Task: estimate the PBEsol result for Au9CoAg2 in C2/m, #12.
Answer: energy of formation 0.04 eV per atom

Q: What does PBEsol give for ZrSc4N5 in I4/m, #87?
A: The density of states within about 0.2 eV of the Fermi level is 0.142 states/eV per atom, the shear modulus (Hill average) is 174.3 GPa, the Young's modulus (Hill average) is 416.1 GPa, the elastic constant C11 is 459.2 GPa, the elastic constant C12 is 109.9 GPa and the elastic constant C13 is 106.2 GPa.

Task: estimate the r2SCAN result for InCuMgTe3 in Cm, #8.
Answer: energy of formation -0.57 eV per atom

Q: What does PET-OMat-S (machine-learned potential) give for InFe6Sb in P4/mmm, #123 (remark: without LO-TO splitting)?
A: The top optical phonon is 254 cm⁻¹.

Q: What does r2SCAN give for CrTe2 in Pnnm (+1% biaxial strain in the (001) plane, other dimensions held) (remark: not the ground state)?
A: The density of states within about 0.2 eV of the Fermi level is 0.559 states/eV per atom, the largest spin moment on one atom is 3.188 μB, the energy relative to the unstrained cell is 2.100 meV/atom and the mean in-plane stress, positive in tension is 1.333 GPa.

Q: What does AM05 give for PtCo2W in P4/mmm, #123?
A: The mean Fermi velocity is 2.233 10⁵ m/s, the shear modulus (Hill average) is 152.4 GPa, the Young's modulus (Hill average) is 392.5 GPa, the elastic constant C11 is 485.9 GPa, the elastic constant C12 is 226.5 GPa and the elastic constant C13 is 239.6 GPa.

Task: estimate the HSE06+D3 result for Si2H2Cl4 in P21/c (at 3 GPa) (remark: without LO-TO splitting).
Answer: top optical phonon 2337 cm⁻¹

Task: estimate the HSE06 result for Mo3W3Si2 in R32 (+1% biaxial strain in the (0001) plane).
Answer: density of states within about 0.2 eV of the Fermi level 0.331 states/eV per atom, energy relative to the unstrained cell 4.449 meV/atom and mean in-plane stress, positive in tension 4.797 GPa

Q: What does HSE06+D3 give for α-tungsten(VI) chloride (+4.5% shear strain between [1-100] and [11-20])?
A: The theoretical smallest direct gap is 2.837 eV, the energy relative to the unstrained cell is 0.568 meV/atom and the shear stress is 0.142 GPa.

Q: What does HSE12 give for La4HF3Cl8 in Imm2, #44 (at 1.5 GPa)?
A: The theoretical smallest direct gap is 5.925 eV.

Task: estimate the r2SCAN+D3(BJ) result for C5H5N3O in P-1 (at 2 GPa).
Answer: volume 8.4 Å³ per atom
Measurements on C5H5N3O (P-1) at ambient pressure find a volume of 9.62 Å³/atom (122 K, diffraction).

Q: What does LDA give for ordered Rb0.5Li1.5S in C2/m, #12 (+2.25% biaxial strain in the (100) plane)?
A: The theoretical smallest direct gap is 2.803 eV.

Task: estimate the PBEsol result for ScCa2BaO4F in I4/mcm, #140.
Answer: energy of formation -3.24 eV per atom

Q: What does PBEsol+DMFT give for CrCu2GeSe4 in I-42m, #121?
A: The largest lasting moment of a d shell in the paramagnet is 4.277 μB and the largest instantaneous moment of a d shell is 4.371 μB.

Task: estimate the r2SCAN result for CuLaGe in P-6m2, #187 (+1.5% biaxial strain in the (0001) plane).
Answer: lattice constant a 4.303 Å, lattice constant c 4.213 Å, density 6.763 g/cm³, mean distance to the nearest neighbour 2.742 Å, shortest distance from La to its first shell of neighbours 3.257 Å and longest distance from La to its first shell of neighbours 3.257 Å

Q: What does PBEsol+SOC give for Pt7Fe2 in P-31m, #162?
A: The theoretical band gap is 0.00 eV.